Simulation summary

Q: What does rSCAN give for Hg2 Ti3 Zr3 (space group R32) (remark: doubtful: it includes the strain energy of another functional's geometry)?
A: The formation energy per atom is -0.13 eV atom⁻¹.

Task: estimate the PBE+U result for Eu5 Ga7 Zn2 (space group Cmcm).
Answer: formation energy per atom -0.46 eV atom⁻¹

Task: estimate the DFT-PBEsol result for Pt1 Si1 V1 (space group F4̄3m).
Answer: C12 138.0 GPa, C44 35.61 GPa, largest atomic spin magnetic moment 1.375 μB, polycrystalline Poisson's ratio ν (Hill average) 0.385, isotropic aggregate VP 4.922 km/s and polycrystalline transverse sound velocity 2.131 km/s

Q: What does PET-OMat-S (machine-learned potential) give for WZ gallium monoarsenide?
A: The cell volume per atom is 23.8 Å^3/atom.
In the lab, GaAs (F-43m) shows a volume of 22.59 Å³/atom (diffraction).

Q: What does DFT (LDA) give for TaNbO5 (space group Pmc21) (remark: doubtful: it includes the strain energy of another functional's geometry)?
A: The formation energy per atom is -2.97 eV atom⁻¹.

Q: What does HSE06@PBE give for an isolated sheet of WTe₂ (tungsten(IV) telluride)?
A: The electron affinity is 3.08 eV.

Q: What does DFT (LDA) give for In8PAs7 (space group I-42m) (remark: doubtful: it includes the strain energy of another functional's geometry)?
A: The formation energy per atom is -0.21 eV atom⁻¹.

Task: estimate the rev-vdW-DF2 result for alpha-Hg2MoO4 (space group C2/c).
Answer: cell volume per atom 16.5 Å^3/atom

Task: estimate the DFT-r2SCAN result for Fe5 Sc1 (space group P6/mmm) (6 GPa).
Answer: magnetic moment 1.91 μB per atom

Q: What does DFT-PBE give for O4 Ti1 W1 (space group Cmmm)?
A: The cell volume per atom is 11.0 Å^3/atom.

Task: estimate the DFT-PBE result for Ni2 O1 Se1 (space group P4/mmm).
Answer: DOS near EF (about ±0.2 eV) 0.823 states/eV per atom, mean magnitude of the group velocity on the Fermi surface 4.431 10⁵ m/s, spin polarization near the Fermi level -17.01 % and largest atomic spin magnetic moment 0.814 μB

Q: What does DFT-PBE give for Au2 Ge1 P2 (space group Cmcm) (remark: doubtful)?
A: The DOS near EF (about ±0.2 eV) is 0.302 states/eV per atom.